Simulation summary

Formula, Symmetry, Case, Method, Remark, Result, expt.
NiCoSi4 (101) surface, P4/mmm, film thickness 12.4 Å, LDA, -, WF 5.04 eV, -
Cu2KRbO4 (010) surface, Amm2, film thickness 9.4 Å, PW91, -, ionization potential 3.43 eV, -
fluorite-type cobalt disilicide (110) surface, -, film thickness 5.6 Å, GGA-PBEsol, -, density of states N(E) averaged over approximately EF ± 0.2 eV 0.481 states/eV per atom, -
ZrV2, I41/amd, under -1.2% of biaxial strain in the (001) plane, LDA, -, density of states N(E) averaged over approximately EF ± 0.4 eV 1.729 states/eV per atom, -
Rb2Se3 (110) surface, Cmc21, film thickness 18.7 Å, GGA-PBE, doubtful: it includes the strain energy of another functional's geometry, E_surf 0.11 J m⁻², -
AlGa4P5 (100) surface, I-4m2, film thickness 5.8 Å, GGA-PBE, -, CBM depth below vacuum 4.96 eV, -
CsCl-type CsI, Pm-3m, "(110) surface, 13.2 Å film", revPBE+D3, -, calculated Eg (direct) 3.441 eV, "bulk CsI (Pm-3m): band gap = 6.1 eV (300 K, Tl-activated scintillator)"
NbSi2C3, P3m1, "N substituting for C (next to 1 Nb and 3 Si), 1 in 12", PET-OMat-S (machine-learned potential), -, ΔE_sub -1.67 eV, -
TiNbC2, P2/m, -, r²SCAN, -, density of states N(E) averaged over approximately EF ± 0.4 eV 0.287 states/eV per atom, -
monoclinic ZrO2, P21/c, "(001) surface, 7.8 Å film", HSE06@PBE, -, calculated band gap 5.79 eV, bulk ZrO2 (P21/c): band gap = 5.3 eV
palladium (110) surface, -, film thickness 9.6 Å, GGA-PBEsol, -, WF 5.00 eV, "work function = 5.2 eV (single crystal, (110) face, photoemission)"
WSTe, P-6m2, -, HSEsol, -, calculated gap between the highest occupied and lowest unoccupied levels 0.180 eV, -
HfO2, P42/nmc, "(100) surface, 3.6 Å film", HSE06@PBE, -, ionization potential 7.24 eV, -
MnFe2Ni9, P-3m1, "(0001) surface, 6.1 Å film", SevenNet-0 (machine-learned potential), -, E_surf 1.74 J m⁻², -
calcium disilicide, -, "thin film exposing the (11-20) face, ca. 8 Å thick, outermost calcium exchanged for magnesium", r²SCAN, -, WF 4.69 eV, -
calcium nitride hydride (10-10) surface, P-3m1, film thickness 15.0 Å, LDA, -, CBM depth below vacuum 1.60 eV, -
MoWO6, Amm2, "atomically thin sheet, number of layers: 2", optB88-vdW, doubtful, WF 8.26 eV, -
Pb2Si4C5Ge, Cm, -, PET-OMat-S (machine-learned potential), -, Hill shear modulus 87.78 GPa; isotropic Young's modulus in the Voigt–Reuss–Hill (VRH) scheme 214.8 GPa; highest zone-center phonon frequency of the computed cell 796.2 cm^-1; Voigt-Reuss-Hill Poisson ratio ν_VRH 0.224; vL (polycrystal) 6.235 km/s; transverse acoustic velocity vT in polycrystalline form 3.720 km/s, -
NbTaC2 (100) surface, C2/m, film thickness 15.7 Å, GGA-PBE, -, E_surf 1.52 J m⁻², -
MoHfN2, P-6m2, "C_N defect, 25% C doping", LDA, -, density of states N(E) averaged over approximately EF ± 0.4 eV 0.494 states/eV per atom, -
CuAgClBr (11-20) surface, P3m1, film thickness 6.0 Å, GGA-PBEsol, -, ionization potential 5.61 eV, -
Mg3SSe2 (10-10) surface, P-3m1, film thickness 9.8 Å, r²SCAN, -, ionization potential 4.52 eV, -
Cu3TeS3Cl, R3m, "Se_Cl defect, +0.8% biaxial strain in the (0001) plane, 1/4 doping", WC, doubtful: it includes the strain energy of another functional's geometry, ΔE_sub 1.47 eV, -
lead, -, "thin film exposing the (0001) face, film thickness ~15 Å", PW91, -, WF 3.85 eV, -